Calculated properties

SrMg2As2 (P-3m1) by r2SCAN+rVV10 → volume 25 Å³/atom
Ti₁₆Fe₁₅Bi (Fm3̄m, no. 225) by r2SCAN → volume 14 Å³/atom
CsAuTe (Pmma, no. 51) by r2SCAN+rVV10 → volume 39 Å³/atom [expt.: volume = 39.55 Å³/atom (diffraction)]
CaCO₃ (calcium carbonate) (P1̄, no. 2) by r2SCAN → volume 12 Å³/atom [expt.: volume = 11.35 Å³/atom (293 K, diffraction)]